CsCl-type LiHg (Pm-3m), +1.5% uniaxial strain along [110] / PBEsol / volume 17.6 Å³/atom [measured: unstrained LiHg (Pm-3m): volume 17.76 Å³/atom (diffraction)]
NiAs-type SnCu / PET-MAD-S 1.6 (machine-learned potential) / volume 18.7 Å³/atom [measured: volume 19.33 Å³/atom (diffraction)]
Sr2TiRuO6 (I4/m), -0.8% biaxial strain in the (001) plane / MACE-MPA-0 (machine-learned potential) / volume 12.4 Å³/atom
Sn3Ge2SiN8 (C2/m), +2% strain applied along the [001] axis / PBEsol / volume 11.4 Å³/atom
CoTiGe2Si2 (R3m) / MACE-MPA-0 (machine-learned potential) / volume 15.5 Å³/atom
PtMnGeSi (P2_1) / PET-OMat-S (machine-learned potential) / volume 14.2 Å³/atom
Li-Ca-Cu-Al compound LiCaCuAl (F-43m) / PBE / volume 18.8 Å³/atom
ordered Ge0.25Si0.75O2 (Fmm2), 6 GPa / rigid-ion Morse (force field) / volume 17.7 Å³/atom